We ran DFT-PBEsol on a substitutional Ge impurity at the Cr site (Ge_{Cr}) in Cr2NiTe4 (space group I4_1/amd) (1 out of 8) and found that its lattice parameter along the a axis is 7.717 angstrom, its lattice parameter c is 10.88 angstrom, its ⟨d⟩ from the doped site to its 6 NNs is 2.816 angstrom and its atomic volume change ΔΩ/Ω_0 is 0.895 %.

We ran DFT-PBEsol on Ga7AlCd6Pt2Sr4 (space group I-42m) and found that its calculated band gap is 0.00 eV.

We ran DFT-PBEsol on a substitutional Al impurity at the Ni site (Al_{Ni}) (site 1 of 2) in Ni6TaHf (space group P-6m2) (1 out of 18) and found that its density of states N(E) averaged over approximately E_F ± 0.4 eV is 0.565 states/eV per atom.

When a substitutional Hg impurity at the Al site (Hg_{Al}) (site 2 of 2) in D022 Al3Nb (space group I4/mmm) (1 out of 27) is calculated with DFT-HSE06, the density of states N(E) averaged over approximately E_F ± 0.4 eV is 0.179 states/eV per atom.

We ran DFT-HSE06 on Cr3Ti3HfN7 (space group I4mm) (remark: not the ground state) and found that its largest local magnetic moment (spin contribution) is 2.603 μ_B.

When a substitutional Hg impurity at the Zn site (Hg_{Zn}) in ZnBeSi2As4 (space group I-4) (1 out of 4) is calculated with DFT (LDA), the calculated width of the largest electronic gap close to E_F is 1.042 eV and the calculated gap between the highest occupied and lowest unoccupied levels is 1.042 eV.

When the Cs2Se(010) surface (space group Fdd2) (thickness t = 19.2 Å) is calculated with DFT-HSE06, the ionisation energy is 3.00 eV.

When a substitutional Pb impurity at the Mg site (Pb_{Mg}) (13-fold site) in Ga2PtMg6 (space group P31m) (1 out of 36) is calculated with optPBE-vdW (remark: doubtful: it includes the strain energy of another functional's geometry), the energy of substitution is 0.47 eV.

We ran BEEF-vdW on the (010) surface of Zr5C4N (space group Immm) (9.3 Å film) and found that its density of states N(E) averaged over approximately E_F ± 0.2 eV is 0.236 states/eV per atom.

When a substitutional Sb impurity at the Te site (Sb_{Te}) in a sheet of Ag2TeI6 (1 out of 4) is calculated with DFT-PBEsol, the energy of substitution is -0.47 eV.

We ran MACE-MPA-0+D3(BJ) (machine-learned potential) on a neutral interstitial He atom (He_{i}) in RuLuNaH6 (space group F-43m) (36 atoms per supercell, pure elements as reference) and found that its defect formation energy is 0.44 eV.

When AgCuY2Se4 (space group Pm) is calculated with DFT-HSE06 (remark: doubtful: it includes the strain energy of another functional's geometry), the mixing energy relative to YCuSe2 and YAgSe2 in the P2/m structure is 11.13 meV per atom.

We ran DFT-PBEsol on the Rh2FeGe(100) surface (space group I4/mmm) (thickness t = 4.0 Å) and found that its ⟨d_NN⟩ is 2.522 angstrom, its z_max − z_min of the slab's atomic positions is 2.062 angstrom and its minimum interatomic distance is 2.518 angstrom.

When the InCuS2(010) surface (space group Pna2_1) (thickness t = 15.5 Å) is calculated with OFR2, the electron affinity is 4.38 eV. Measurements on InCuS2 (chalcopyrite, I-42d) find an electron affinity of 4.04 eV.

We ran DFT-HSE06 on Ag2Pd4La (space group I4/mmm) and found that its density of states N(E) averaged over approximately E_F ± 0.4 eV is 0.296 states/eV per atom.

We ran DFT-r2SCAN on the AlCrF6(11-20) surface (space group R-3) (thickness t = 5.0 Å) and found that its ionisation energy is 8.44 eV.

We ran DFT-PBEsol on Pd2Pt2Ni4SiGe3 (space group Pm) and found that its cell volume per atom is 13.1 Å³ per atom.

We ran SevenNet-0+D3(BJ) (machine-learned potential) on scheelite-type VScO4 and found that its cell volume per atom is 10.6 Å³ per atom. When VScO4 (I41/amd) is measured, the volume is 11.79 Å³/atom (296 K, diffraction).

When the (100) surface plane of barite (BaSO4) (thickness t = 13.3 Å) is calculated with DFT-HSE06, the calculated band gap is 5.73 eV.

We ran N12 on a substitutional Ta impurity at the Y site (Ta_{Y}) in HfSc4Y (space group Amm2) (1 out of 6) and found that its density of states N(E) averaged over approximately E_F ± 0.4 eV is 1.531 states/eV per atom.

When the Ca3SiO4Br2(110) surface (space group P-1) (thickness t = 8.8 Å) is calculated with DFT-HSE06, the ionisation energy is 6.83 eV.

When RhAgAuZn3 (space group I4/mmm) is calculated with rev-vdW-DF2 (remark: doubtful: it includes the strain energy of another functional's geometry), the E_form is -0.24 eV atom⁻¹.

We ran HISS on IrNaCs2Cl6 (space group P-3m1) and found that its calculated width of the largest electronic gap close to E_F is 4.578 eV and its calculated gap between the highest occupied and lowest unoccupied levels is 4.578 eV.

We ran DFT-r2SCAN on the AlPd2Sr(10-10) surface (space group P6_3/mmc) (thickness t = 11.3 Å) and found that its E_vac − E_F is 3.31 eV.